CsCl-type TiAu was studied in r2SCAN (remark: without LO-TO splitting), where its ω_max(Γ) equals 147 1/cm.
Within HSE06, Sr2PtGe [R3m] (remark: without LO-TO splitting) is found to have an ω_max(Γ) of 190 1/cm.
Within MACE-MPA-0 (machine-learned potential), NbFeIr2 [P4/mmm] (remark: without LO-TO splitting) is found to have an ω_max(Γ) of 188 1/cm.
Within r2SCAN+D3(BJ), CO₂ [#136] (remark: without LO-TO splitting) is found to have an ω_max(Γ) of 2371 1/cm. Experimentally, CO2 (alpha-CO2 (cubic), Pa-3) has a highest zone-centre phonon of 2344 cm⁻¹ (film, 65 K, infrared transmission spectroscopy).
PbCdF₄ [#123] was studied in SevenNet-0 (machine-learned potential) (remark: without LO-TO splitting), where its ω_max(Γ) equals 353 1/cm.
CoPtSi₂ [#26] was studied in HISS (remark: without LO-TO splitting), where its ω_max(Γ) equals 476 1/cm.
beta-InSe (uniaxial strain ∥ [0001]: -2%) was studied in HSE06+D3 (remark: without LO-TO splitting), where its ω_max(Γ) equals 230 1/cm. As measured, unstrained InSe (P63/mmc) has a highest zone-centre phonon of 227 cm⁻¹ (micro-Raman at room temperature).
Within PET-OMat-S (machine-learned potential), Ta₃TiMn₈In₄ [#221] (remark: without LO-TO splitting) is found to have an ω_max(Γ) of 260 1/cm.
C7H7ClO4 [P-1] (at 1 GPa) was studied in r2SCAN+D3(BJ) (remark: without LO-TO splitting), where its ω_max(Γ) equals 3599 1/cm.
Rb₂PbSb₂ [#72] was studied in PBEsol (remark: without LO-TO splitting), where its ω_max(Γ) equals 149 1/cm.
ordered Mg₀.₅Hg₀.₂₅Zn₀.₂₅Te [#156] was studied in SevenNet-0 (machine-learned potential) (remark: without LO-TO splitting), where its ω_max(Γ) equals 253 1/cm.
Sr₆SnO₈ [#225] was studied in PBEsol (remark: without LO-TO splitting), where its ω_max(Γ) equals 484 1/cm.
Mn₂CoPtNi₂ [#99] was studied in PET-OMat-S (machine-learned potential) (remark: without LO-TO splitting), where its ω_max(Γ) equals 254 1/cm.
SnGe2O6 [P-31m] was studied in PBEsol (remark: without LO-TO splitting), where its ω_max(Γ) equals 718 1/cm.
Within MACE-MPA-0 (machine-learned potential), Lu₂SiSe [#166] (remark: without LO-TO splitting) is found to have an ω_max(Γ) of 278 1/cm.
Within PBEsol, Mg₆SnAl [#123] (remark: without LO-TO splitting) is found to have an ω_max(Γ) of 258 1/cm.
Sc4PdCo3 [R-3m] was studied in MACE-MPA-0 (machine-learned potential) (remark: without LO-TO splitting), where its ω_max(Γ) equals 239 1/cm.
Within PET-OMat-S (machine-learned potential), Y₂Mn₂Ga₂Ge [#12] (remark: without LO-TO splitting) is found to have an ω_max(Γ) of 311 1/cm.
Within PET-MAD-S 1.6 (machine-learned potential), YWF₆ [#225] (remark: without LO-TO splitting) is found to have an ω_max(Γ) of 590 1/cm.
SrZn₂O₃ [#71] was studied in rigid-ion Morse (force field) (remark: without LO-TO splitting), where its ω_max(Γ) equals 644 1/cm.
Within PET-MAD-S 1.6 (machine-learned potential), RbLiPb₂S₃ [#8] (remark: doubtful: it relaxed to a cell whose proportions differ from the given one's by over 8%; without LO-TO splitting) is found to have an ω_max(Γ) of 413 1/cm.
Ta₇Co [#200] was studied in SevenNet-0 (machine-learned potential) (remark: without LO-TO splitting), where its ω_max(Γ) equals 193 1/cm.
Within PET-OMat-S (machine-learned potential), Ti₅WRu₄ [#123] (remark: without LO-TO splitting) is found to have an ω_max(Γ) of 358 1/cm.
Within MACE-MPA-0 (machine-learned potential), YTaN₂O [#14] (remark: without LO-TO splitting) is found to have an ω_max(Γ) of 842 1/cm.
Ca₄MgTe₅ [#166] was studied in PET-OMat-S+D3(BJ) (machine-learned potential) (remark: without LO-TO splitting), where its ω_max(Γ) equals 248 1/cm.
URhSi₅ [#123] was studied in PET-OMat-S (machine-learned potential) (remark: without LO-TO splitting), where its ω_max(Γ) equals 332 1/cm.
Within PBEsol, Sc₃Cu₄ [#139] (remark: without LO-TO splitting) is found to have an ω_max(Γ) of 258 1/cm.
Li₃N [#191] (biaxial ε_∥ = -1.2%, (0001) plane) was studied in PBEsol (remark: without LO-TO splitting), where its ω_max(Γ) equals 682 1/cm.
Within SevenNet-l3i5 (machine-learned potential), BaNi₂Ge [#194] (remark: without LO-TO splitting) is found to have an ω_max(Γ) of 238 1/cm.
MnIr₂Al₄ [#166] was studied in HSE06 (remark: without LO-TO splitting), where its ω_max(Γ) equals 378 1/cm.
CuSnPAs [#24] was studied in PET-OMat-S (machine-learned potential) (remark: without LO-TO splitting), where its ω_max(Γ) equals 309 1/cm.
Within PBEsol, RbZnCrF₆ [#149] (remark: without LO-TO splitting) is found to have an ω_max(Γ) of 527 1/cm.